Calculated properties

| Formula | Symmetry | Case | lab value | Theory | Remark | Calculated electronic band gap [eV] |
|---|---|---|---|---|---|---|
| YScTa2Ga4As4 | C222 | - | - | r2SCAN | - | 0.0 |
| CoSi2 | Cmce, no. 64 | on the lattice of CoGe2 | - | AM05 | - | 0.0 |
| Ga8Te4Se3S | P3m1 | - | - | r2SCAN+rVV10 | - | 0.5 |
| BVSi2 | R3m | at 8 GPa | - | PBE | - | 0.0 |
| beta-Si3N4 | P63/m, no. 176 | started as P63/m | Si3N4 (amorphous): band gap 5.0 eV (approximate value) | PBE+D3(BJ) | - | 4.3 |
| NaMgP | P63mc, no. 186 | - | - | GW (G₀W₀@LDA) | - | 1.6 |
| Ti2CdN2 | P4mm, no. 99 | at 10 GPa | - | PW91 | - | 0.0 |
| K2NiF4 | I4/mmm | +3.38% shear strain between [100] and [001] | - | PBEsol | doubtful | 1.5 |
| Cs2PtC2 | P-3m1, no. 164 | - | - | LDA | - | 1.1 |
| PdVGeSi | Pm, no. 6 | - | - | PBEsol | - | 0.0 |
| tetragonal BaO2 | I4/mmm | - | - | PBE | - | 2.3 |
| ordered CoGa0.5Al0.5 | P4/mmm, no. 123 | - | - | WC | - | 0.0 |
| CdMg4Se5 | I-4m2 | - | - | HSE06 | - | 2.9 |
| RbF | Fm-3m | +1% uniaxial strain along [110] | unstrained RbF (Fm-3m): band gap 10.3 eV | HSE06 | - | 8.0 |
| 3C-SiC | - | -1.2% uniaxial strain along [001] | unstrained SiC (β (cubic, 3C), F-43m): band gap 2.3 eV | RPBE | - | 1.2 |
| hcp Rh | P63/mmc | - | Rh (phase not stated): band gap 0 eV (a metal, no gap) | AM05 | - | 0.0 |